Calculated properties

Within SCAN, an atomically thin sheet of boron phosphide is found to have an ionization energy of 5.29 eV.
Within DFT (PBE), HfNb2C3 (space group C2/m, no. 12) is found to have a unit cell dimension a of 10.62 Å, a cell length b of 3.204 Å, a lattice constant c of 9.077 Å, a mass density of 9.520 g cm⁻³ and a mean nearest-neighbor separation of 2.255 Å.
Within PET-OMat-S (machine-learned potential), HgTe (space group P3221) is found to have an atomic volume of 33.8 A^3/atom. In experiments on HgTe (F-43m), the volume is 33.50 Å³/atom (diffraction).
In6Sb5N (space group P31m) was studied in DFT (r2SCAN), where its formation energy equals -0.13 eV/atom.
NaLaHf2O6 (space group I-42m, no. 121) (+2% equibiaxial strain in (110), other strain components zero) was studied in DFT (r2SCAN) (remark: doubtful), where its E_strained − E_unstrained equals 13.40 meV/atom.
An atomically thin sheet of germanium selenide was studied in hybrid DFT (HSE06), where its calculated band gap Eg equals 1.35 eV.
Within WC, SbFeO2F2 (space group C2/c, no. 15) (at a pressure of 8 GPa) is found to have a calculated band gap Eg of 0.39 eV.
RbO3Cl (space group R3m, no. 160) (using the RbO3Br cell parameters) was studied in GW (G0W0@PBE), where its calculated minimum vertical band gap equals 8.716 eV.
PbF2 (space group Fm-3m) (+2.4% biaxial strain in the (001) plane) was studied in HSE06@PBE, where its calculated minimum vertical band gap equals 5.845 eV. When unstrained PbF2 (cubic, Fm-3m) is measured, the band gap is 5.0 eV.
lithium osmate (space group R-3c, no. 167) (+3% equibiaxial strain in (10-10), other strain components zero) was studied in DFT (PBE), where its calculated band gap Eg equals 0.00 eV.
Co2PdSi6 (space group Immm, no. 71) was studied in DFT (PBE), where its formation energy equals -0.39 eV/atom.
BaPbZr2O6 (space group Cm) was studied in DFT (PBEsol), where its CBM effective mass equals 0.66 m_e.